Simulation summary

## La₅SiTe₄ in No. 87, (100) surface, 10.0 Å film
DFT (PBEsol) results
surface formation energy: 0.8 J m-2

## ThSi2-type yttrium disilicide, (110) surface, 8.3 Å film
HSE06 hybrid DFT results
calculated E_gap: 0.0 eV
experiment: bulk YSi2 (phase not stated): band gap = 0 eV (metallic, no gap)

## HfZrTa₂Si₂ in No. 107
BEEF-vdW results
ΔHf: -0.7 eV per atom

## MgNi₂IrO₆ in No. 146
HSE06 hybrid DFT results
remark: doubtful
calculated largest spacing between adjacent energy levels near the Fermi level: 0.552 eV
calculated E_LUMO − E_HOMO: 0.552 eV
largest atomic spin magnetic moment: 1.585 μB

## Ag₂SeO₃ (silver selenite) in No. 14
HSE06 hybrid DFT results
cell parameter a: 4.956 angstrom
lattice parameter b: 10.43 angstrom
unit-cell parameter c: 7.208 angstrom
experiment: a = 4.854, b = 10.332, c = 6.956 Å (diffraction, on the paper's own axes)

## Li2Ba2SbBi in P-6m2
DFT (PBEsol) results
ΔHf: -0.9 eV per atom

## Y₂PtIn in No. 123
r2SCAN+SOC results
DOS near EF (about ±0.2 eV): 0.561 states/eV per atom
average electron speed at the Fermi level: 5.234 10⁵ m/s

## Ca₂La₂Ru in No. 123, neutral Ca_La defect, 30-atom cell
HSE06 hybrid DFT results
DOS near EF (about ±0.4 eV): 0.729 states/eV per atom

## TiNb₄C₄ in No. 87, (001) surface, 8.9 Å film
DFT (PBEsol) results
surface formation energy: 2.0 J m-2

## Sc₂Al₃Ge₂ in No. 12, (100) surface, 9.6 Å film
HSE06 hybrid DFT results
remark: doubtful: it includes the strain energy of another functional's geometry
surface formation energy: 1.3 J m-2

## RaMnN3 in Cmcm, neutral Mn vacancy, 30-atom cell
r2SCAN meta-GGA results
DOS near EF (about ±0.4 eV): 0.351 states/eV per atom

## Ni₅AuCu₂In₄ in No. 156, Co_Cu defect (next to 3 Au, 5 In and 6 Ni), 1 in 6
r2SCAN+rVV10 results
ΔE_sub: 0.3 eV

## Fr3Cu3Sb2 in R-3m
DD-r2SCANH results
calculated E_gap: 2.2 eV

## TaMnRh6 in P4/mmm, Hf substituting for Ta, 1 in 4
r2SCAN+rVV10 results
DOS near EF (about ±0.4 eV): 0.905 states/eV per atom
spin polarization P close to the Fermi level: 14.36 %
total magnetization of the cell: 14.27 μB
largest atomic spin magnetic moment: 3.886 μB

## CdHgC₄N₄S₄ in No. 1, neutral V_N defect, 28-atom cell
r2SCAN meta-GGA results
calculated largest spacing between adjacent energy levels near the Fermi level: 1.240 eV
calculated E_LUMO − E_HOMO: 0.753 eV
experiment: undoped CdHgC4N4S4 (I-4): band gap = 3.27 eV

## Zr₂Se in No. 194, (112̄0) surface, 6.9 Å film
HISS results
remark: doubtful: it includes the strain energy of another functional's geometry
surface formation energy: 1.7 J m-2